K2NiF4-type Ba₂SnO₄; DD-r²SCANH with spin-orbit coupling; theoretical band gap 5.63 eV
Gd₃AlO (221) surface (Pm3̄m, No. 221); r2SCAN; surface energy 1.22 J/m2
Cd4Ta2O9 (P-3c1), (0001) surface; r2SCAN; surface energy 0.75 J/m2
Ce₂CoSi₂ (C2/m, No. 12); r2SCAN (remark: the magnetic order is undecided); net moment 0.18 μB/atom
rock-salt YN; r2SCAN; share of the positive part of the expansion at 300 K that modes with a negative Grüneisen parameter cancel, by r2SCAN 0.00 %; mean linear thermal expansion at 300 K in the full quasi-harmonic approximation by r2SCAN 8.8 10⁻⁶/K; thermal pressure coefficient from 300 to 1000 K by r2SCAN 4.70 MPa/K
Bi₂SeS₂ (R3̄m, No. 166), start: r²SCAN, carriers: electrons; G0W0 from r²SCAN, with spin-orbit coupling where it matters, averaged at 300 K, over all directions; mean electron mass by G0W0 0.20 mₑ
CuMgVO₄ (Cmcm, No. 63); r²SCAN0; theoretical least direct gap 3.97 eV; density 4.43 g/cm³; energy above competing phases 73 meV/atom
Sc₂RuAl₃ (P6₃/mmc, No. 194); r2SCAN; ratio of the second-greatest to the greatest of the three principal plasma energies 0.90; share of sunlight that a flat surface absorbs 43 %; transmittance of daylight through a film 10 nm thick 22 %; plasmonic quality −ε1/ε2 at 633 nm 0.03; reflectance at 633 nm 57 %; contrast of the reflectance between polarisations at 633 nm 5 points
Bi2FeO6 (P42/mnm); r2SCAN; volume 13.0 Å³/atom
D022 NbAl3 (I4/mmm); r²SCAN+rVV10; net moment 0.00 μB/atom
Ca₂Pd₂Bi (112) surface (Immm, No. 71); r2SCAN; surface energy 0.70 J/m2
CdSO4 (Cmcm); HSE06; volume 13.4 Å³/atom; vs measured: CdSO4 (Pmn21): volume = 12.12 Å³/atom (diffraction)
CaBi4O9 (P2/c); r²SCAN+rVV10; shear modulus 43 GPa; Young's modulus 109 GPa
ZnInGaTe₄ (I4̄, No. 82); r²SCAN's bands fitted to HSE06's (with spin-orbit coupling); band gap of the bands used, in HSE06 with spin-orbit coupling 1.56 eV
CoAl5 (I4/mcm); r²SCAN with the coupling to phonons; Sommerfeld coefficient γ in r2SCAN, with any correction for spin-orbit coupling 4.30 mJ/(mol K²)
chalcopyrite CuAlS2 (I-42d); r²SCANh; theoretical least direct gap 3.00 eV; density 3.49 g/cm³; energy above competing phases -92 meV/atom; vs measured: band gap = 3.5 eV (chalcopyrite, 298 K), density = 3.45 g/cm³